Computed values

## Hg3Zn5S6Se2 in P3m1, +1.6% biaxial strain in the (0001) plane
optPBE-vdW results
theoretical bandgap: 0.00 eV

## Nb1 Se1 Ta1 in P4mm, P4mm atomic arrangement with 54% mixed pairs
HSE03 results
DOS within ~0.4 eV of E_F: 0.499 states/eV per atom

## B2 Ba1 Hf1 O6 in R-3
DFT (LDA) results
volume: 12.5 Å^3/atom
measured: B2 Ba1 Hf1 O6 (R3c): volume 13.00 Å³/atom (295 K, diffraction)

## Ca3 O1 Si1 in Imma
DFT-PBEsol results
volume: 20.3 Å^3/atom
measured: Ca3 O1 Si1 (Pnma): volume 20.98 Å³/atom (diffraction)